| crystal | space group | case | method | remark | result | expt. |
|---|---|---|---|---|---|---|
| Ti2Mo | Cmcm | - | HSE06 hybrid DFT | - | heat of formation -0.02 eV atom⁻¹ | - |
| Mo1 S1 Te1 | Cm, No. 8 | uniaxial strain ε = -1.5% along [010] | PET-OMat-S+D3(BJ) (machine-learned potential) | - | wavenumber of the lowest-lying optical phonon at the Brillouin zone centre (negative if imaginary) 76.58 1/cm | - |
| Br1 H4 I1 Na2 O2 | Pmm2, No. 25 | - | HSE06 hybrid DFT | - | calculated energy band gap 4.80 eV | - |
| ordered Mg0.5Cd0.5PbP2 | I-4, No. 82 | - | SevenNet-l3i5 (machine-learned potential) | - | wavenumber of the lowest-lying optical phonon at the Brillouin zone centre (negative if imaginary) 59.65 1/cm | - |
| Na3 O4 Re1 | I-42m, No. 121 | - | r2SCAN0 | - | calculated minimum direct band gap 4.205 eV | - |
| O1 Sc6 | P-31m, No. 162 | uniaxial strain ε = -1.5% along [0001] | HSE06 hybrid DFT | - | wavenumber of the lowest-lying optical phonon at the Brillouin zone centre (negative if imaginary) 148.6 1/cm | - |
| hexagonal trinickel nitride | - | biaxial ε_∥ = +1.2%, (10-10) plane | GGA-PBEsol | without LO-TO splitting | ω_max(Γ) 636 1/cm | - |
| B7 Bi3 P2 Sb2 | R3m, No. 160 | 7.5 GPa | Hartree-Fock | - | volume 16.6 Å³/atom | - |
| ordered In0.25Ga0.5Al0.25P | I-42m, No. 121 | - | rVV10 | without LO-TO splitting | ω_max(Γ) 429 1/cm | - |
| Ga3 Ge1 Ni4 | P4/mmm, No. 123 | - | r2SCAN meta-GGA | - | electronic density of states near the Fermi level (within about 0.2 eV) 0.388 states/eV per atom; G_Hill 39.41 GPa; aggregate Young's modulus Y (VRH) 109.7 GPa; elastic tensor component C11 201.7 GPa; elastic tensor component C12 150.7 GPa; elastic tensor component C13 153.3 GPa | - |
| trilithium antimonide | Pm-3n, No. 223 | - | GGA-PBEsol | - | volume 17.5 Å³/atom | Li3Sb (Fm-3m): volume = 17.75 Å³/atom (diffraction) |
| Al1 Bi1 Se1 | P2_1/m, No. 11 | - | r2SCAN+rVV10 | - | heat of formation -0.50 eV atom⁻¹ | - |
| Ca1 O8 Te1 Zr2 | Cmmm, No. 65 | biaxial ε_∥ = +3%, (001) plane | HSE06 hybrid DFT | without LO-TO splitting | ω_max(Γ) 753 1/cm | - |
| Ba5 O15 V4 | P-3m1, No. 164 | - | r2SCAN meta-GGA | - | ρ 5.952 g cm⁻³; nearest-neighbor distance averaged over all atoms 2.004 Å; cell length a 5.628 Å; cell length c 11.50 Å; mean distance between the V site and its first-shell neighbors 1.849 Å | - |
| Nb1 S3 Te1 W1 | P3m1, No. 156 | - | r2SCAN+D3(BJ) | - | electronic density of states near the Fermi level (within about 0.2 eV) 0.494 states/eV per atom; G_Hill 33.51 GPa; aggregate Young's modulus Y (VRH) 83.83 GPa; elastic tensor component C11 193.0 GPa; elastic tensor component C12 50.12 GPa; elastic tensor component C13 10.73 GPa | - |
| Cs1 Rb1 Te1 | F-43m, No. 216 | - | RS-DDH | - | calculated minimum direct band gap 3.873 eV | - |
| Nb1 O6 Sc1 Sr2 | Fm-3m, No. 225 | constrained to the Ba2ScNbO6 lattice | GGA-PBEsol | - | calculated energy band gap 2.69 eV | - |
| Ir1 Mn1 Ta1 Ti1 | F-43m, No. 216 | - | TPSS | - | magnetic moment per atom 0.00 μ_B/atom | - |
| S1 Se1 Tl1 Y1 | P-6m2, No. 187 | uniaxial strain ε = -3.6% along [0001] | PET-MAD-S 1.6 (machine-learned potential) | - | strain energy per atom 6.778 meV atom⁻¹; longitudinal stress in uniaxial tension (+) or compression (−) -2.151 GPa | - |
| Li2 O4 Pb1 Zn1 | I-42m, No. 121 | constrained to the Li2CdPbO4 lattice | GW (G0W0 from HSE06) | - | calculated minimum direct band gap 2.339 eV | - |
| Ca1 K2 S4 Sn2 | C2/m, No. 12 | biaxial ε_∥ = +3.6%, (100) plane | GGA-PBEsol | - | longest S–X distance (X = first-shell neighbor) 2.808 Å; lattice strain Δd/d_0 of the (100) planes -4.746 % | - |
| ordered Ba0.5Sr0.5HfO3 | R3, No. 146 | strained +0.75% in shear between [0001] and [11-20] | r2SCAN meta-GGA | without LO-TO splitting | ω_max(Γ) 674 1/cm | - |
| Cd1 In1 Rh2 | P4/mmm, No. 123 | - | HSE06 hybrid DFT | - | elastic tensor component C13 127.0 GPa; elastic tensor component C33 215.3 GPa; elastic tensor component C44 96.22 GPa; polycrystalline Poisson's ratio ν (Hill average) 0.303; longitudinal sound speed in the polycrystalline material 4.806 km/s; transverse acoustic velocity v_T in polycrystalline form 2.554 km/s | - |
| Rb2ZnGeSe4 | I-42m | -1% biaxial strain in the (100) plane | r2SCAN meta-GGA | - | strain energy per atom 1.187 meV atom⁻¹; mean in-plane stress σ_∥ (positive = tensile) -0.677 GPa | - |
| Sc4Au3Al | R-3m | at 3 GPa | GGA-PBEsol | - | wavenumber of the lowest-lying optical phonon at the Brillouin zone centre (negative if imaginary) 37.88 1/cm | - |
| Ca1 Cl4 Cs2 | I4/mmm, No. 139 | - | vdW-DF3-opt2 | - | volume 34.5 Å³/atom | - |
| Al1 Cu1 Ir2 | P4mm, No. 99 | - | GGA-PBEsol | - | Debye temperature derived from elastic moduli 365.6 K | - |
| Na2Al2OSe3 | C2 | - | GGA-PBEsol | - | static k value 10.6 | - |
| ordered MgSbS2Br0.5Cl0.5 | Cm, No. 8 | - | HSE06 hybrid DFT | - | calculated energy band gap 2.63 eV | - |
| In2 Mg3 O6 | R3m, No. 160 | - | AK13 | - | average ε_∞ 3.128; directionally averaged long-wavelength refractive index 1.769 | - |
| Co2 Mg1 Ta1 | P4/mmm, No. 123 | biaxial ε_∥ = +0.8%, (001) plane | PET-OMat-S (machine-learned potential) | - | volume 14.4 Å³/atom | - |
| Pt1 Si1 Ti1 | P-62m, No. 189 | - | r2SCAN meta-GGA | - | volume 14.8 Å³/atom | - |